Calculated properties

With the study of a defect (r2SCAN+rVV10, against HSE06's band edges), we obtain for hydrogen at an interstitial site in CaLiSb (F4̄3m, no. 216) a defect's formation energy in mid-gap, under the growth that favours it of 1.97 eV.
Calculations on the (211) surface of W31In (Fm-3m) with r2SCAN yield a surface energy of 3.6 J/m².
Calculations on TaScC (Pmmn, no. 59) with r2SCAN+rVV10 yield a net magnetic moment of 0.0 μB per atom.
Calculations on chlorine at an interstitial site in Sb₃AsTe₆ (P2₁/m, no. 11) with r2SCAN+rVV10, against HSE06's band edges yield a defect's donor level, below the conduction-band bottom of 0.32 eV, a defect's acceptor level, above the valence-band top of 0.03 eV and a defect's deepest level, from the nearer band edge of 0.03 eV.
With evGW0 from r2SCAN, we obtain for Cd₅Te₄Se (P3m1, no. 156) a least direct gap by evGW0 of 1.41 eV. Experimentally, Cd5Te4Se (alloy, F-43m) has a band gap of 1.43 eV (photoluminescence).
Calculations on SnHf₃O₈ (P1, no. 1) with r2SCAN yield a static dielectric constant of 18. In the lab, SnHf3O8 (alloy, Pbcn) shows a static permittivity of 13 (dielectric measurement).
Calculations on ErTaO4 (P2/c) with r2SCAN yield a density of 9.54 g/cm³ and an energy above competing phases of -69 meV/atom.
With r2SCAN, we obtain for the (100) facet of half-Heusler IrZrAs a surface energy of 2.0 J/m².
Calculations on LaTlP₂S₆ (P2₁/c, no. 14) with an estimate of Ce³⁺'s light (r2SCAN+U ΔSCF and a learned potential's force constants, scaled to measurement) yield an estimated energy of Ce³⁺'s 5d-4f emission of 3.15 eV.
With HSE06, we obtain for chalcopyrite CaGeN₂ a theoretical least direct gap of 4.06 eV.
Calculations on Cu2InBSe4 (I-4) with HSE06 yield a theoretical band gap of 1.8 eV.
With r2SCAN, we obtain for In₁₂ZrLa₃ (P4/mmm, no. 123) a volume of 26 Å³ per atom.
Calculations on the (112̄2) facet of strontium digermanide (P3̄m1, no. 164) with r2SCAN yield a surface energy of 0.6 J/m².
With an estimate of Ce³⁺'s light (PBEsol ΔSCF and a learned potential's force constants), we obtain for HfCa₆O₈ (Fm3̄m, no. 225) an estimated Stokes shift of Ce³⁺ of 0.27 eV and an estimated width of each of Ce³⁺'s two emission bands at 300 K of 216 meV.
With r2SCAN+rVV10, we obtain for ZnInAsSe (Pmn21) a shear modulus of 28 GPa and a Young's modulus of 74 GPa.
With r2SCAN+rVV10, we obtain for Al₈Ni₄Li (I4/mmm, no. 139) a net magnetic moment of 0.0 μB per atom.